MoO6Ta3 (space group R3, rhombohedral) / PBE / density of states within about 0.2 eV of the Fermi energy: 0.534 states/eV per atom
NbO4Sc (space group P-4m2, tetragonal), at 6 GPa / GLLB-SC (remark: doubtful) / me*: 0.93 m0
Cu7Ga (space group P2/m, monoclinic) / PBE / mean distance between the gallium site and the 12 closest atoms: 2.614 Å
NiTi (space group P21/m), -1.5% biaxial strain in the (010) plane / PBE (remark: without LO-TO splitting) / maximum zone-center phonon frequency (no LO-TO splitting): 249 cm-1
hexagonal PRuZr / PBE (remark: doubtful: it includes the strain energy of another functional's geometry) / E_f: -1.11 eV per atom
Pb5S4Se2Sn (space group P1, triclinic), +1% biaxial strain in the (001) plane / PBEsol / volume per atom: 26.7 A^3/atom
MnTe (space group P63/mmc, hexagonal), at 4 GPa / PBE / computed electronic band gap: 0.00 eV; vs lab value: MnTe (P63/mmc): band gap = 1.3 eV (roughly, an indirect gap, at liquid-helium temperature, on a bulk sample)
C2Pb5Si3 (space group Cm, monoclinic) / LDA / density of states within about 0.2 eV of the Fermi energy: 0.380 states/eV per atom
Cu6ZnBi (space group Pmm2) / SevenNet-l3i5 (machine-learned potential) / volume per atom: 14.5 A^3/atom
GdO3Y (space group P3m1, trigonal), +2% uniaxial strain along [1-100] / r2SCAN / net magnetic moment μ: 1.40 Bohr magnetons per atom
OZn (space group P4/mmm, tetragonal), -2% biaxial strain in the (001) plane / LDA+U / ΔE vs. the undeformed cell: 23.38 meV/atom / mean in-plane normal stress in the tension-positive convention: -13.34 GPa
CoNi2Pt3 (space group P2/m, monoclinic) / PET-OMat-S (machine-learned potential) / lowest zone-center optical phonon frequency (negative if imaginary): 63.81 cm-1
EuGd2O3 (space group Imm2, orthorhombic), +1.5% uniaxial strain along [100] / PBE / density of states within about 0.4 eV of the Fermi energy: 0.672 states/eV per atom / maximum atom-resolved spin moment: 6.588 μ_B / ΔE vs. the undeformed cell: 1.351 meV/atom / stress along the uniaxial loading direction (positive for tension): 1.489 GPa
GeO8Si3 (space group C2/m, monoclinic), +0.75% biaxial strain in the (010) plane / rigid-ion Morse (force field) / volume per atom: 8.7 A^3/atom
AuZr2 (space group I4/mmm, tetragonal) / PBE (remark: without LO-TO splitting) / maximum zone-center phonon frequency (no LO-TO splitting): 208 cm-1
Al4NP3 (space group P-43m, cubic) / PBEsol / lowest zone-center optical phonon frequency (negative if imaginary): 145.1 cm-1
NbSi6Ta2 (space group C222, orthorhombic), +2.4% uniaxial strain along [010] / r2SCAN / density of states within about 0.2 eV of the Fermi energy: 0.317 states/eV per atom
O4SiSn (space group Cmmm, orthorhombic), -0.75% biaxial strain in the (010) plane / GW (G0W0@LDA) / computed smallest valence-to-conduction band gap at the same k-point: 4.516 eV
PSe3Sn (space group C2/m, monoclinic) / optB88-vdW / volume per atom: 29.5 A^3/atom; vs lab value: PSe3Sn (P21/c): volume = 25.23 Å³/atom (diffraction)
double perovskite Ba2NbO6Sc / PBEsol / computed smallest valence-to-conduction band gap at the same k-point: 2.689 eV
Mo2N4WZr (space group P2/m, monoclinic), +3% uniaxial strain along [010], other dimensions held / PBE / computed electronic band gap: 0.00 eV
CrInO3 (space group Pna21, orthorhombic), +0.8% biaxial strain in the (100) plane / PBE / lattice parameter along the a axis: 5.381 Å / b: 5.330 Å / unit-cell parameter c: 7.680 Å / ρ: 6.477 g/cm^3 / ⟨dNN⟩: 2.032 Å / minimum first-shell distance around In: 2.161 Å
WReS3Se (space group P3m1) / r2SCAN (remark: doubtful: it includes the strain energy of another functional's geometry) / E_f: -0.53 eV per atom
Au2NbS6Ta (space group Pmc21, orthorhombic) / HSE06 / computed electronic band gap: 0.91 eV